Calculated properties

Formula & Space group & System & Theory & Remark & Result & lab value \\
\hline
hexagonal GaTe & P6₃/mmc & - & PBE+D3(BJ) & - & density of electronic states g(E) within roughly 0.2 eV on either side of the Fermi level 0.019 states/eV per atom & - \\
Cd₂SeTe & R3m & (0001) biaxial strain, ε = -1% & r²SCAN+rVV10 & without LO-TO splitting & highest Γ-point phonon frequency 179 cm^-1 & - \\
HfWS₂Se₂ & P3m1 & 0.5 GPa & PBE+D3(BJ) & - & density of electronic states g(E) within roughly 0.4 eV on either side of the Fermi level 0.189 states/eV per atom & - \\
open-framework Si (Si24) & Cmcm & -2.4% uniaxial strain along [010] & vdW-DF-C09 & - & me* 0.31 m₀ & unstrained Si (Fd-3m): electron mass 0.26 mₑ (a conductivity mass) \\
Pb₂SSe & R3̄m & - & AM05 & - & enthalpy of formation -0.62 eV per atom & - \\
rhombohedral perovskite KNbO₃ & - & uniaxially strained by +0.5% along [112̄0] & PBE & - & lowest optical phonon frequency at Γ (imaginary shown as negative) 172.3 cm^-1; average electronic part of the relative permittivity 5.120; n∞ (orientational average) 2.263 & unstrained KNbO3 (Amm2): electronic permittivity 4.5 (single crystal, at 1060 nm, square of refractive index at 1.06 um), refractive index 2.23 \\
Ca₇FePt₂O₁₂ & R32 & - & PBE+U & - & volume per atom 12.9 Å³/atom & - \\
CuSi₄ & Ccce & - & PBE & - & density of electronic states g(E) within roughly 0.4 eV on either side of the Fermi level 0.313 states/eV per atom & - \\
Fe₂CoPt & Amm2 & uniaxially strained by +1.5% along [001] & PBE & - & density of electronic states g(E) within roughly 0.4 eV on either side of the Fermi level 1.006 states/eV per atom; spin polarisation near the Fermi level -53.78 %; largest single-site spin moment (m_max) 2.851 Bohr magnetons; E_strained − E_unstrained 0.669 meV/atom; σ_uniaxial (tensile > 0) 0.831 GPa & - \\
Mo₂ZrN₃ & P3̄m1 & (0001) biaxial strain, ε = -1% & PBE & - & volume per atom 10.6 Å³/atom & - \\
Na₂PtO₂ & Immm & uniaxially strained by +1% along [001] & PBEsol & - & volume per atom 13.7 Å³/atom & unstrained Na2PtO2 (Immm): volume 13.71 Å³/atom (diffraction) \\
BaSc₂TiO₆ & R32 & - & rigid-ion Morse (force field) & without LO-TO splitting & highest Γ-point phonon frequency 862 cm^-1 & - \\